Computed values

KAuO2 (Cmcm, No. 63), ε_biax = -0.75% in the (001) plane by GGA-PBEsol → volume 19.0 Å³ per atom [experiment: unstrained KAuO2 (Pmmm): volume = 15.75 Å³/atom (diffraction)]
Ru5Co (P4/mmm) by PET-OMat-S (machine-learned potential) → volume 13.3 Å³ per atom
ScInAl2O6 (P-3m1, No. 164) by mBEEF → volume 10.7 Å³ per atom
Zr2SSeTe2 (Imm2, No. 44) by LDA → volume 27.2 Å³ per atom
zinc-blende InSb (F-43m), +3% biaxial strain in the (001) plane by WC → volume 35.1 Å³ per atom [experiment: unstrained InSb (F-43m): volume = 34.12 Å³/atom (diffraction)]
RbCaSbI6 (P312, No. 149), ε_biax = +1.5% in the (0001) plane by r2SCAN+D4 → volume 47.4 Å³ per atom
10H-SiC (P3m1, No. 156) by HSE → volume 10.3 Å³ per atom [experiment: volume = 10.34 Å³/atom (diffraction)]
ZrSnTi2Te8 (C2/m, No. 12) by HSE06+D3(BJ) → volume 27.3 Å³ per atom
In4PSb3 (R3m, No. 160), ε_biax = -3% in the (0001) plane by LDA → volume 30.2 Å³ per atom
SiS2 (Pnnm, No. 58) by MS1 → volume 17.4 Å³ per atom [experiment: SiS2 (I-42d): volume = 21.34 Å³/atom (diffraction)]
K2TlCl3 (Immm, No. 71), ε_biax = +0.5% in the (100) plane by GGA-PBEsol → volume 31.0 Å³ per atom
ZrGeSb (P4/nmm, No. 129), -1% [001] uniaxial strain by GGA-PBEsol → volume 20.5 Å³ per atom
TiMnRhGe (F-43m, No. 216), ε_biax = -1.6% in the (001) plane by r²SCAN → volume 12.9 Å³ per atom
ICl (P21/c, No. 14) by r2SCAN+D3(BJ) → volume 34.4 Å³ per atom [experiment: volume = 35.72 Å³/atom (diffraction)]
In2Ga3As4Sb (R3m, No. 160) by HSE → volume 26.4 Å³ per atom
Mg4AuCu3 (P4/mmm, No. 123) by r2SCAN+SOC → volume 15.7 Å³ per atom